| Compound | Space group | Case | observed | Functional | Remark | Result |
|---|---|---|---|---|---|---|
| Al2NiCuRh2 | Cmmm, no. 65 | - | - | r2SCAN | - | average volume per atom 15.4 A^3/atom |
| Hf2TiV2Se10 | P-3m1 | - | - | rVV10 | - | elastic stiffness c44 13.56 GPa; Poisson's ratio from the Hill-averaged bulk and shear moduli 0.267 |
| Hf2VS2Se4 | Cm | +1% biaxial strain in the (001) plane | - | HSE06+D3(BJ) | - | magnetization M 0.11 μB/atom |
| Ge9Sn | I-4, no. 82 | +1.6% biaxial strain in the (001) plane | Ge0.9Sn0.1 (alloy, Fd-3m): smallest direct gap 0.53 eV (film, 59 nm, 82 K, photovoltage spectroscopy) | HSE06 | doubtful | calculated bandgap energy 0.21 eV |
| RhMo3 | Pm-3n, no. 223 | - | - | PBEsol | - | Poisson's ratio from the Hill-averaged bulk and shear moduli 0.336; longitudinal wave speed cL in a polycrystal 6.278 km s⁻¹; isotropic aggregate VS 3.124 km s⁻¹; Debye temperature (elastic) 423.4 K |
| AlIn3NSb3 | P3m1, no. 156 | - | - | PBEsol | without LO-TO splitting | highest Γ-point phonon frequency 500 cm⁻¹ |
| CdBa2Sb2 | Cmc21, no. 36 | - | - | mTASK | - | electron effective mass m* 0.34 m0 |
| Al3GaSbAs3 | P3m1, no. 156 | - | - | GFN1-xTB (tight binding) | - | average volume per atom 23.2 A^3/atom |